Calculated properties

We ran r2SCAN+rVV10 on VBO4 [I-4] and found that its volume per atom is 13.2 Å^3/atom.
When GaAl3Sb4 [P-43m] is calculated with r2SCAN+rVV10, the volume per atom is 29.0 Å^3/atom.
When InGa3Se4 [P3m1] is calculated with r2SCAN+rVV10, the volume per atom is 25.7 Å^3/atom.
We ran r2SCAN+rVV10 on Hg2CdTe2S [Imm2] and found that its volume per atom is 31.3 Å^3/atom.
We ran r2SCAN+U on Ba2CrWO6 [I4/mmm] and found that its volume per atom is 13.0 Å^3/atom.
When MgCu2Ga3 [Immm] is calculated with r2SCAN meta-GGA, the volume per atom is 15.5 Å^3/atom.
When Cu16HgZn7Si8S32 [Cm] is calculated with r2SCANh, the volume per atom is 18.1 Å^3/atom.
When Rh6Sn4B [P6_3/mmc] is calculated with r2SCAN meta-GGA, the volume per atom is 17.1 Å^3/atom. Measurements on Rh6Sn4B (P63/mmc) find a volume of 16.88 Å³/atom (diffraction).
We ran r2SCANh on Mg4Hg3CdSi8P16 [I-4] and found that its volume per atom is 20.9 Å^3/atom.
We ran r2SCANh on MnIn15Sb8P8 [C2] and found that its volume per atom is 29.5 Å^3/atom.
When ZnBeGe2N4 [I-4] is calculated with r2SCAN+rVV10, the volume per atom is 10.2 Å^3/atom.
We ran r2SCAN meta-GGA on CuGa5Te8 [P-42m] and found that its volume per atom is 30.4 Å^3/atom.